C6H23N3NiO7S (P-1): theory against experiment

Volume. Calculations give 8.134 Å³/atom with rVV10. Experiment gives 8.39 Å³/atom (293 K, diffraction).